Within LDA, ScBC [P63/mmc] (compare: mixture) is found to have a calculated band gap in LDA of 0.00 eV.
Within LDA, monoclinic Pb$_2$CrO$_5$ [C2/m] (compare: mixture) is found to have a calculated band gap in LDA of 1.38 eV. In experiments on Pb2CrO5 (C2/m), the band gap is 2.2 eV (film, spectral photoconductivity).
orthorhombic Gd$_4$Au$_2$O$_9$ [Pbcn] (compare: elements) was studied in LDA, where its calculated band gap in LDA equals 2.09 eV.
Within LDA, monoclinic Ca$_3$Pt$_7$Si$_4$ [C2/m] (compare: mixture) is found to have a calculated band gap in LDA of 0.00 eV.